DFT results

BaB2HfO6 [R-3, No. 148], under uniaxial strain of -1% in the [11-20] direction by DFT (r2SCAN) -> lowest zone-center optical phonon frequency (negative if imaginary) 75.02 1/cm
Ta3Cu2 [I4/mmm, No. 139] by DFT-PBEsol -> elastic stiffness constant C33 304.2 GPa, elastic stiffness constant C44 81.64 GPa, directionally averaged bare plasma frequency 4.790 eV, basal-plane Drude plasma energy ħω_p 5.371 eV, ρ × λ (directional average) 10.65 10⁻¹⁶ Ω m², in-plane ρ_0 × λ (⊥ c) 8.572 10⁻¹⁶ Ω m²
MgCd2Zn2S5 [Imm2], -1% biaxial strain in the (001) plane by hybrid DFT (HSE06) -> longest Cd–X distance (X = first-shell neighbor) 2.528 Å, out-of-plane strain ε_⊥ for the (001) orientation 1.271 %
YAlF6 [Fm-3m], -1.5% biaxial strain in the (001) plane by DFT (LDA) -> volume 14.7 Å³ per atom
LaAu2Sn2 [I4/mmm, No. 139] by hybrid DFT (HSE06) -> volume 24.5 Å³ per atom
Ga4Sb3P [P-43m, No. 215], under uniaxial strain of -4.5% in the [111] direction, other dimensions fixed by DFT (r2SCAN) -> lowest zone-center optical phonon frequency (negative if imaginary) 58.97 1/cm
β-mercury sulfide by HSE03 -> calculated E_gap 0.21 eV; vs lab value: HgS (F-43m): optical gap = 0.54 eV (film, absorption edge from transmission and reflection)
Ba2H3Br [P-3m1, No. 164], sheared by +1.5% between the [11-20] and [1-100] axes by DFT (LDA) -> calculated minimum direct band gap 2.140 eV
D0a NbNi3, (010) plane strained biaxially by -1.6% by DFT (r2SCAN) (remark: without LO-TO splitting) -> top zone-centre optical mode 284 1/cm
KNa2H3 [Immm, No. 71] by DFT (r2SCAN) (remark: without LO-TO splitting) -> top zone-centre optical mode 958 1/cm
Hf2TiCoV4Ge4 [Amm2, No. 38], 10 GPa by DFT-PBEsol -> DOS within ~0.4 eV of E_F 0.712 states/eV per atom
barium orthostannate [Pbam, No. 55] by DFT-PBEsol -> volume 16.6 Å³ per atom; vs lab value: Ba2SnO4 (I4/mmm): volume = 16.17 Å³/atom (diffraction)